Calculated properties

Co₆AlGe (P4/mmm) | GGA-PBEsol | cell length a: 3.961 Å | c lattice constant: 5.608 Å
La₈As₃Se₅ (R3̄m), substitutional bromine impurity at the selenium site (site 1 of 3), 1 in 10 | r²SCAN | cell length a: 8.686 Å | c lattice constant: 21.32 Å | average distance from the dopant site to its 6 nearest neighbors: 3.162 Å | per-atom volume change ΔV/V0: 0.089 %
FeNi₆ (I4/mmm), substitutional lithium impurity at the nickel site (site 3 of 3), 3.33% Li | GGA-PBEsol | cell length a: 2.454 Å | c lattice constant: 24.39 Å | average distance from the dopant site to its 12 nearest neighbors: 2.460 Å | per-atom volume change ΔV/V0: 0.027 %
In₃Ga₂AlSb₆ (P2), substitutional magnesium impurity at the gallium site, 1 in 4 | r²SCAN | cell length a: 6.363 Å | lattice constant b: 6.354 Å | c lattice constant: 10.12 Å | average distance from the dopant site to its 4 nearest neighbors: 2.790 Å | per-atom volume change ΔV/V0: 1.164 %
Fe₃Pt₂Ni₅ (P4/mmm) | GGA-PBEsol | cell length a: 2.579 Å | c lattice constant: 17.66 Å | crystal density: 12.03 g/cc | avg. NN distance rNN: 2.496 Å | minimum nearest-neighbour distance: 2.471 Å
Y₂Ir₄NiGa₃ (C222), substitutional iron impurity at the iridium site (site 1 of 3), 1 in 12 | GGA-PBEsol | cell length a: 5.584 Å | lattice constant b: 5.573 Å | c lattice constant: 10.89 Å | average distance from the dopant site to its 4 nearest neighbors: 2.473 Å | per-atom volume change ΔV/V0: -0.670 %
ordered W₀.₅Mo₀.₅S₀.₇₅Te₁.₂₅ (P3m1), substitutional niobium impurity at the tungsten site (next to 6 Te), 25% Nb | r2SCAN+rVV10 | cell length a: 3.398 Å | c lattice constant: 27.21 Å | average distance from the dopant site to its 6 nearest neighbors: 2.787 Å | per-atom volume change ΔV/V0: 0.596 %
C40 TaSi2 (P6422), Au substituting for Ta, 11.1% Au | r²SCAN | cell length a: 4.759 Å | c lattice constant: 6.644 Å | average distance from the dopant site to its 10 nearest neighbors: 2.772 Å | per-atom volume change ΔV/V0: 0.694 %
La₆RhCo (R3̄) | r²SCAN | cell length a: 6.875 Å | c lattice constant: 19.89 Å | crystal density: 6.089 g/cc | avg. NN distance rNN: 2.782 Å | minimum nearest-neighbour distance: 2.770 Å
Y₈SbTe₄Se₃ (R3̄m) | r²SCAN | cell length a: 8.487 Å | c lattice constant: 21.10 Å
Nb₂Sn₃S₆Se₄ (P1) | r2SCAN+D3(BJ) | cell length a: 3.641 Å | lattice constant b: 5.933 Å | c lattice constant: 16.65 Å
MoAl₄ (Cm), substitutional tin impurity at the aluminum site (site 6 of 7), 1 in 24 | r²SCAN | cell length a: 5.277 Å | lattice constant b: 17.74 Å | c lattice constant: 5.233 Å | average distance from the dopant site to its 12 nearest neighbors: 2.946 Å | per-atom volume change ΔV/V0: 1.629 %
FeNiZn₂ (P4/mmm), substitutional palladium impurity at the nickel site, 1 in 8 | r²SCAN | cell length a: 2.625 Å | c lattice constant: 7.133 Å | average distance from the dopant site to its 12 nearest neighbors: 2.594 Å | per-atom volume change ΔV/V0: 1.413 %
B5N2P2As (I-4m2), Se substituting for P, 10% Se | r²SCAN | cell length a: 3.025 Å | c lattice constant: 21.25 Å | average distance from the dopant site to its 4 nearest neighbors: 2.012 Å | per-atom volume change ΔV/V0: 0.853 %
K₂CdSn (Cmcm) | r²SCAN | cell length a: 10.90 Å | lattice constant b: 8.632 Å | c lattice constant: 6.445 Å
MgPtPdAl (F4̄3m) | r²SCAN | cell length a: 6.185 Å | crystal density: 9.905 g/cc | avg. NN distance rNN: 2.678 Å | minimum nearest-neighbour distance: 2.678 Å
ordered Hf₀.₅Ti₀.₅Mn₂ (F4̄3m), substitutional vanadium impurity at the titanium site, 1 in 4 | r²SCAN (remark: doubtful) | cell length a: 6.911 Å | average distance from the dopant site to its 16 nearest neighbors: 2.902 Å | per-atom volume change ΔV/V0: 0.207 %
AuAg₂GeSe₄ (I4̄), substitutional cadmium impurity at the silver site (site 2 of 2), 1 in 8 | r²SCAN | cell length a: 5.896 Å | c lattice constant: 11.81 Å | average distance from the dopant site to its 4 nearest neighbors: 2.702 Å | per-atom volume change ΔV/V0: 0.565 %
K₃In₂Br₅ (I4/mmm) | r²SCAN | cell length a: 4.676 Å | c lattice constant: 33.08 Å
K₂AcLaS₄ (P2/m), substitutional barium impurity at the lanthanum site, 1 in 4 | r²SCAN | cell length a: 7.611 Å | lattice constant b: 4.400 Å | c lattice constant: 7.771 Å | average distance from the dopant site to its 6 nearest neighbors: 3.130 Å | per-atom volume change ΔV/V0: 1.685 %
HfZr₂Ga₂ (P4/mbm), substitutional aluminum impurity at the gallium site, 1 in 12 | r²SCAN | cell length a: 7.286 Å | c lattice constant: 3.714 Å | average distance from the dopant site to its 9 nearest neighbors: 2.840 Å | per-atom volume change ΔV/V0: 0.279 %
C15 TaV₂ (Fd3̄m), substitutional titanium impurity at the vanadium site, 1 in 16 | r²SCAN | cell length a: 7.123 Å | average distance from the dopant site to its 6 nearest neighbors: 2.579 Å | per-atom volume change ΔV/V0: 0.876 %
ordered In₀.₈Al₀.₂P₀.₄As₀.₆ (Imm2) | r²SCAN | cell length a: 4.192 Å | lattice constant b: 4.203 Å | c lattice constant: 29.70 Å
AlB2-type MgB₂ (P6/mmm), substitutional carbon impurity at the boron site, 1 in 48 | r²SCAN | cell length a: 3.062 Å | c lattice constant: 3.508 Å | average distance from the dopant site to its 3 nearest neighbors: 1.690 Å | per-atom volume change ΔV/V0: -0.490 %
HfNbSn (I4/mmm) | r²SCAN | cell length a: 4.053 Å | c lattice constant: 15.26 Å | crystal density: 10.34 g/cc | avg. NN distance rNN: 2.890 Å | minimum nearest-neighbour distance: 2.866 Å
ZrTiMoO₆ (P1) | GGA-PBEsol | cell length a: 3.222 Å | lattice constant b: 4.000 Å | c lattice constant: 7.734 Å | crystal density: 5.837 g/cc | avg. NN distance rNN: 2.001 Å | mean Ti–neighbor distance (7 nearest neighbors): 2.075 Å
Mn₂FeGe₃ (Cmmm) | r²SCAN | cell length a: 5.059 Å | lattice constant b: 8.613 Å | c lattice constant: 4.095 Å | crystal density: 7.140 g/cc | avg. NN distance rNN: 2.496 Å | mean Mn–neighbor distance (10 nearest neighbors): 2.511 Å
BaTiO₃ (Amm2) | GGA-PBEsol | cell length a: 3.954 Å | lattice constant b: 5.655 Å | c lattice constant: 5.672 Å | crystal density: 6.106 g/cc | avg. NN distance rNN: 2.072 Å | mean Ba–neighbor distance (12 nearest neighbors): 2.821 Å [lab value: a = 3.986, b = 5.674, c = 5.69 Å (diffraction, on the paper's own axes); BaTiO3 (phase not stated): density 6.02 g/cm³ (with 0.45 wt% Fe2O3)]
BiTaO₄ (Pnc2), substitutional gallium impurity at the bismuth site, 1 in 4 | HSE | cell length a: 5.539 Å | lattice constant b: 5.046 Å | c lattice constant: 5.723 Å | average distance from the dopant site to its 6 nearest neighbors: 2.179 Å | per-atom volume change ΔV/V0: -3.335 %
TiSn₂ (Fddd) | r²SCAN | cell length a: 5.713 Å | lattice constant b: 9.759 Å | c lattice constant: 19.28 Å | crystal density: 7.050 g/cc | avg. NN distance rNN: 2.856 Å | minimum nearest-neighbour distance: 2.830 Å
Sn₂Si₅ (C2/m), substitutional phosphorus impurity at the silicon site (site 2 of 5), 1 in 30 | r²SCAN | cell length a: 7.071 Å | lattice constant b: 4.081 Å | c lattice constant: 23.40 Å | average distance from the dopant site to its 4 nearest neighbors: 2.510 Å | per-atom volume change ΔV/V0: -0.124 %
Ag₂HgGeSTe₃ (Cm), substitutional phosphorus impurity at the sulfur site, 1 in 4 | r²SCAN | cell length a: 8.710 Å | lattice constant b: 8.789 Å | c lattice constant: 7.521 Å | average distance from the dopant site to its 3 nearest neighbors: 2.376 Å | per-atom volume change ΔV/V0: -0.646 %